Calculated properties

ZrGeO4 in Pmmm by rigid-ion Morse (force field) (remark: without LO-TO splitting) -> top zone-centre optical mode 1043 cm⁻¹; vs experiment: ZrGeO4 (I41/a): highest zone-centre phonon 802 cm⁻¹ (powder, Raman spectroscopy)
O2P in I41/amd by r2SCAN -> volume 9.9 Å3/atom
RbTiBr3 in P63/mmc by M06-SX -> total magnetic moment per atom 0.20 μB/atom
CsRbZnH4 in Cmcm by PET-OMat-S (machine-learned potential) -> bulk modulus B0 12 GPa
cubic LaAlO3 in Pm-3m by PBEsol -> volume 10.7 Å3/atom; vs experiment: volume 11.08 Å³/atom (diffraction)
In3TiSn2O6 in C2/m, C2/m order with 56% unlike pairs by BEEF-vdW -> D(E) averaged from about 0.4 eV below to about 0.4 eV above EF 0.189 states/eV per atom
AgN2Nb in R-3m by PBEsol -> enthalpy of formation -0.42 eV per atom
H6LiMnTl2 in P-3m1, at 6 GPa by HSE12s -> total magnetic moment per atom 0.20 μB/atom
Li2O8Ti3Zn in P213, +1.6% biaxial strain in the (001) plane by r2SCAN -> calculated Eg 3.66 eV
AgVO3 in C2/m by r2SCAN (remark: doubtful: two programs disagree under PBEsol) -> reflectance R at λ = 589 nm 24.45 %, n(589 nm) 2.953, extinction coefficient at 193 nm 1.295
CGe2Sn3 in P-4m2, +0.75% uniaxial strain along [001] by r2SCAN -> unit-cell edge length a 4.059 Å, unit-cell edge length c 17.57 Å, ρ 5.887 g/cc, mean nearest-neighbour distance 2.463 Å, minimum distance from Sn to its nearest neighbors 2.332 Å, first-shell Sn bond distance (max.) 2.603 Å
ScVCr2O6 in R3 by MACE-MPA-0 (machine-learned potential) (remark: not the ground state) -> Hill shear modulus 83.71 GPa, modulus of elasticity (Hill average) 219.2 GPa, elastic stiffness coefficient c11 308.5 GPa, elastic stiffness coefficient c12 155.4 GPa, elastic stiffness coefficient c13 135.2 GPa, elastic stiffness coefficient c33 267.2 GPa
Bi2CaSr2 in Cmc21, +2% biaxial strain in the (001) plane by PBEsol -> first-shell Bi bond distance (max.) 3.685 Å, strain along the (001) plane normal -3.544 %
AsPtS in P213 by PBEsol -> volume 17.5 Å3/atom
karrooite (MgO5Ti2) in Cmcm by GFN1-xTB (tight binding) -> volume 9.9 Å3/atom; vs experiment: volume 11.37 Å³/atom (diffraction)
Mn3SnN in Cmcm by HSE06 (remark: doubtful: it relaxed to a cell whose proportions differ from the given one's by over 8%) -> total magnetic moment per atom 2.56 μB/atom; vs experiment: Mn3SnN (perovskite, Pm-3m): saturation moment per atom 0.396 μB (ferromagnetic, per Mn atom)
Ti4NbC3N2 in R-3m by PBEsol -> D(E) averaged from about 0.2 eV below to about 0.2 eV above EF 0.302 states/eV per atom
C2Cl4N3P in Cmcm, at 2 GPa by HSE06+D3 -> average electron effective mass 2.87 m₀
AgH2OCl in Pmma by LDA -> volume 12.5 Å3/atom
GeMg6O8 in Fm-3m by MACE-MPA-0 (machine-learned potential) -> Hill shear modulus 94.78 GPa, modulus of elasticity (Hill average) 229.3 GPa, elastic stiffness coefficient c11 228.1 GPa, elastic stiffness coefficient c12 83.53 GPa, elastic stiffness coefficient c44 113.6 GPa, Poisson's ratio (Hill) 0.210
BeHgGe2As4 in I-42m by optPBE-vdW -> enthalpy of formation -0.01 eV per atom
Al5N3As2 in C2 by PBEsol -> Hill shear modulus 66.27 GPa, modulus of elasticity (Hill average) 169.8 GPa, Poisson's ratio (Hill) 0.281, Vickers hardness predicted by an empirical model 10.01 GPa, polycrystalline longitudinal elastic wave velocity vl 7.568 km/s
wolframite-type GaTaO4 in P2/c, +2% biaxial strain in the (010) plane, other dimensions held by HSE06 -> calculated lowest direct bandgap 5.218 eV, direction-averaged in-plane stress σip (positive for tension) 9.783 GPa
Zr3Pd5 in P4/mmm, on the lattice of Ti3Pd5 by r2SCAN -> mean nearest-neighbour distance 2.695 Å, Zr-site bond length averaged over the 14 nearest neighbours 2.910 Å
NbTa2V4W2 in C2/m by PET-OMAD-S (machine-learned potential) -> volume 15.2 Å3/atom
Sc2MnFeIr2Al2 in P-4m2 by PET-OMat-S (machine-learned potential) -> Hill shear modulus 59.67 GPa, modulus of elasticity (Hill average) 156.5 GPa, elastic stiffness coefficient c11 232.9 GPa, elastic stiffness coefficient c12 70.09 GPa, elastic stiffness coefficient c13 117.5 GPa, elastic stiffness coefficient c33 172.5 GPa
Ce3La3MgSn in P-4m2, +3% biaxial strain in the (110) plane by optB86b-vdW+SOC -> total magnetic moment per atom 0.35 μB/atom
YSc2AlC in P4/mmm by r2SCAN -> D(E) averaged from about 0.2 eV below to about 0.2 eV above EF 0.188 states/eV per atom, Hill shear modulus 80.37 GPa, modulus of elasticity (Hill average) 188.9 GPa, elastic stiffness coefficient c11 205.8 GPa, elastic stiffness coefficient c12 54.06 GPa, elastic stiffness coefficient c13 32.86 GPa
Al5Co2Ni2Rh in Amm2, +1% biaxial strain in the (010) plane, other dimensions held by PBEsol -> strain energy 3.229 meV per atom, direction-averaged in-plane stress σip (positive for tension) 4.300 GPa
AlMn in Pm-3m by r²SCAN-L -> volume 12.6 Å3/atom
BaSrRhSn in R3m by r2SCAN -> enthalpy of formation -0.51 eV per atom
MoRu5 in Cmmm by PBEsol -> enthalpy of formation 0.06 eV per atom